Computed values

Formula	Symmetry	System	Method	Remark	Volume [Å³/atom]	lab value
Rb<sub>3</sub>PBr<sub>6</sub>	Fm-3m	at a pressure of 1 GPa	DFT-PBE	-	37.2	-
B2 AlIr	Pm-3m	at a pressure of 6 GPa	DFT (LDA)	-	12.8	-
brookite titanium(IV) oxide	Pbca	-	MACE-MPA-0 (machine-learned potential)	-	11.1	volume 10.72 Å³/atom (diffraction)
WNb<sub>2</sub>TaC<sub>4</sub>	Pmm2	(001) biaxial strain, ε = +3%	DFT-PBEsol	-	11.5	-
W2MoN3	P-6m2	-2% biaxial strain in the (0001) plane	DFT-PBE	-	10.1	-
lead(II) hydride	Pnma	-	DFT-PBE	doubtful: it relaxed to a cell whose proportions differ from the given one's by over 8%	18.4	-
AlNaNBr	R3m	at a pressure of 2 GPa	DFT-PBEsol	-	21.2	-
Sc4In3YN8	Pm	+1.6% biaxial strain in the (001) plane	DFT-r2SCAN	-	12.6	-
Mo<sub>4</sub>S<sub>5</sub>Te<sub>3</sub>	Pm	-	PBE+D3(BJ)	-	19.8	-
AlMg	R-3m	-	MEAM (force field)	-	19.9	-
W4S7Se	P3m1	-1% uniaxial strain along [11-20]	GFN1-xTB (tight binding)	doubtful: it relaxed to a cell whose proportions differ from the given one's by over 8%	17.1	-
PbMg<sub>5</sub>	R32	-	PET-OMAD-S (machine-learned potential)	-	23.2	-
FeMnTe<sub>2</sub>	P-3m1	(0001) biaxial strain, ε = +0.5%	MACE-MPA-0 (machine-learned potential)	-	20.9	-
AlNa<sub>2</sub>BC<sub>2</sub>	P-6m2	-	LAK	-	12.4	-
rutile-type zirconium(IV) oxide	-	-	DFT-PBE	-	13.0	ZrO2 (P21/c): volume 11.72 Å³/atom (diffraction)
ZnCu<sub>2</sub>GeTe<sub>4</sub>	I-42m	(001) biaxial strain, ε = +1%	DFT-PBEsol	-	26.8	-